DFT results

Nb$_{5}$MoN$_{6}$ (P$\bar{6}$m2), bismuth dopant on a niobium site (site 3 of 3), 20% Bi substitution by DFT (r2SCAN) → DOS within ~0.4 eV of E$_{F}$ 0.422 states/eV per atom
rutile (titania), (110) surface plane, 13.0 Å thick film by DFT-PBE → E$_{vac}$ − E$_{CBM}$ 5.2 eV [experiment: TiO2 (rutile, P42/mnm): electron affinity 4 eV (single crystal, vacuum-reduced n-type, derived using Au work function 4.9 eV, Au Schottky barrier height)]
InGaAlAs$_{3}$ (Pm), neutral aluminum on the gallium site (site 1 of 2), cell size N$_{atoms}$ = 24 by DFT-PBEsol → average displacement of first-nearest-neighbor atoms away from the defect site 0.000 Å, largest displacement of a host atom 0.007 Å
Au$_{2}$WS$_{4}$ (P$\bar{4}$2m), 2D sheet, 1 monolayer by PBE+D3(BJ) → E$_{vac}$ − E$_{CBM}$ 3.9 eV
boron phosphide (P6$_{3}$/mmc), neutral vacancy on the boron sublattice, 48-atom supercell, P-rich conditions by rVV10 → defect formation energy 3.9 eV
Ge3C (P3m1), (11-20) surface, 8.9 Å film by PBE+D3 → valence band maximum below the vacuum level 4.6 eV
tetragonal spinel LiZnNbO4 (P4322), Ta substituting for Nb, 1 in 4 by DFT-PBEsol → length of lattice vector a 6.066 Å, c lattice constant 8.354 Å, mean dopant–neighbour distance over the 6 closest atoms 2.002 Å, lattice volume change on a per-atom basis 0.150 %
RuCoSi$_{2}$ (P2$_{1}$) by DFT-PBEsol → formation energy -0.7 eV per atom
B82-Zr$_{2}$Al, neutral aluminum on the zirconium site (14-fold site), 36-atom supercell, Zr-rich conditions by DFT-PBE (remark: doubtful: it includes the strain energy of another functional's geometry) → defect formation energy 0.6 eV
Sc$_{4}$AlN$_{5}$ (C2/m) by DFT (r2SCAN) → formation energy -2.0 eV per atom
WMoS$_{2}$Se$_{2}$ (Cm), 2D sheet, 1 monolayer by r2SCAN+D3(BJ) (remark: doubtful: it includes the strain energy of another functional's geometry) → formation energy -0.8 eV per atom
MgScGaO4 (R3m), (11-20) surface, 4.9 Å film by hybrid DFT (HSE06) → valence band maximum below the vacuum level 6.6 eV
2H-copper indium oxide (P6$_{3}$/mmc) by DFT-PBE → average volume per atom 14 Å³ per atom [experiment: CuInO2 (R-3m): volume 13.60 Å³/atom (diffraction)]
SrMnCoAs$_{2}$ (I$\bar{4}$m2), nickel dopant on a manganese site, substitution level 1/5 by DFT-PBEsol → DOS within ~0.4 eV of E$_{F}$ 0.701 states/eV per atom, near-E$_{F}$ spin polarization -11.60 %, total magnetization of the cell 2.412 μB, largest on-site spin moment 1.153 μB
TaWMo(100) surface (I4mm), 7.9 Å thick film by DFT-PBEsol → theoretical energy band gap 0.0 eV
HfZrSnGeO8 (Pmmm) by DFT-PBE → direction-averaged hole mass m$_{h}$ (harmonic mean) 1.926 mₑ